formula, symmetry, system, method, remark, atomic volume [Å^3/atom], lab value
WCl3, "Pm-3m, #221", -, GGA-PBEsol, -, 26, -
IrSe2, "P4_2/mnm, #136", -, TM, -, 20, IrSe2 (Pnma): volume = 19.35 Å³/atom (diffraction)
Fe7Pd9, "I4/mmm, #139", -, GGA-PBEsol, not the ground state, 13, -
LaV2O6, C2/m, -, r²SCAN, -, 15, -
CdPd2Ag, "Fm-3m, #225", -, GGA-PBEsol, -, 16, -
K4AuI2Cl, "P2/m, #10", -, PET-OMAD-S (machine-learned potential), -, 38, -
InGa7Te2Se6, P3m1, -, rev-vdW-DF2, -, 27, -
ordered Ta0.5Nb0.5W3, "Cmmm, #65", -, r²SCAN, -, 16, -
MnAu4Mg3, "I4/mmm, #139", +0.75% biaxial strain in the (001) plane, GGA-PBEsol, -, 17, -
Ir4Hg3Si, "I4/mmm, #139", -, PET-MAD-S 1.6 (machine-learned potential), -, 16, -
MnCo5Ga2, I4/mmm, -2% biaxial strain in the (110) plane, GGA-PBEsol, -, 11, -
Ta2Ru4CoNi, "P4/mmm, #123", -1% uniaxial strain along [001], GGA-PBEsol, -, 13, -
Ti4AlGeC2, "P-6m2, #187", -, rVV10, -, 14, -
ordered Hf0.125Ti0.875S, "P-6m2, #187", -, PET-MAD-S 1.6 (machine-learned potential), -, 15, -
Se2S, "P1, #1", -3.6% biaxial strain in the (001) plane, r²SCAN+rVV10, -, 28, -
CuHg2GaS4, "Aem2, #39", -, GGA-PBEsol, -, 22, -
Y2Pt3Pd3, "Pmmm, #47", -, GGA-PBEsol, -, 17, -
TaW5Nb, "Fmm2, #42", -, MACE-MPA-0 (machine-learned potential), -, 17, -
GaBr2, "C2/m, #12", at 1.5 GPa, r²SCAN+rVV10, -, 29, -
chalcopyrite CdSnAs2, -, -1% uniaxial strain along [100], GGA-PBEsol, -, 28, -
MnRh2Pb4, "P4/mmm, #123", -, GGA-PBEsol, not the ground state, 21, -
SbAlB2P4, "P3m1, #156", -, GGA-PBEsol, -, 16, -
Mn2Hg2SeTe3, "P3m1, #156", -, MACE-MPA-0 (machine-learned potential), -, 34, -
Ag2CuAsTe4, "I-4, #82", -, GGA-PBEsol, -, 29, -